DFT results

With DFT-r2SCAN, we obtain for In₂TaTi₃C₂ (P3m1) a magnetic moment of 0.00 μ_B/atom.

Calculations on SnIn₄Co₂Hf₄ (P2/m) with DFT-r2SCAN yield a site magnetic moment (max.) of 1.05 Bohr magnetons, a net magnetization of 0.00 T, an abs(P(EF)) of 0.00 % and a min(E_non-FM) − EFM of -35 meV per magnetic atom.

With DFT-r2SCAN, we obtain for Cu₂MgLa (P6₃/mmc) a magnetic moment of 0.00 μ_B/atom.

Calculations on the (1 1 0) facet of diphosphorus tetrachloride (P₂Cl₄) (P1̄) with r²SCAN+rVV10 yield a surface energy of 0.10 J/m².

With DFT-HSE06, we obtain for BaGa2GeS6 (P1) a calculated Eg^dir of 3.93 eV, a density ρ of 3.76 g/cm³ and a ΔE vs. competing phases of 9 meV per atom. Experimentally, BaGa2GeS6 (R3) has a band gap of 3.37 eV. Experimentally, BaGa2GeS6 (trigonal, R3) has a density of 3.902 g/cm³ (calculated from lattice parameters, X-ray).

With DFT-r2SCAN, we obtain for InRhLi₆ (Amm2) a density ρ of 3.31 g/cm³, a ΔE vs. competing phases of 50 meV per atom and a Fermi-level density of states of 0.42 per eV per atom.

With r²SCAN+rVV10, we obtain for Ag2HgGeSe3S (P1) a density ρ of 6.39 g/cm³, a ΔE vs. competing phases of 12 meV per atom and a crystal binding energy relative to isolated atoms of 3.04 eV/atom.

Calculations on Ca(OH)Cl (P63mc) with r²SCAN+rVV10 yield a bulk modulus B of 49 GPa.

Calculations on Ag₂S₃ (Fdd2) with DFT-HSE06 yield a calculated band-gap energy of 2.23 eV.

With DFT-r2SCAN, we obtain for AuLa (Pm3̄m) a calculated band-gap energy of 0.00 eV.

Calculations on Al₃LiP₂Se₂ (P4̄m2) with DFT-r2SCAN yield an atomic volume of 21.7 Å^3/atom.

Calculations on Fe₅Mn (P4/mmm) with DFT-r2SCAN yield a bulk modulus B of 142 GPa.

With DFT-HSE06, we obtain for pyrochlore lanthanum hafnate a calculated Eg^dir of 5.95 eV, a density ρ of 7.95 g/cm³ and a ΔE vs. competing phases of -66 meV per atom. When La2Hf2O7 (Fd-3m) is measured, the density is 7.84 g/cm³ (pyrochlore).

Calculations on Ni2SnO4 (Fd-3m) with r²SCAN+U yield an atomic volume of 11.2 Å^3/atom.

With DFT-r2SCAN, we obtain for the (0 1 3) facet of NiNbGe (Pnma) (no spin) a surface energy of 2.19 J/m².

With DFT-r2SCAN, we obtain for TiZrC₂ (R3̄m) a density ρ of 5.83 g/cm³, a ΔE vs. competing phases of 64 meV per atom, a crystal binding energy relative to isolated atoms of 7.33 eV/atom and a Fermi-level density of states of 0.13 per eV per atom.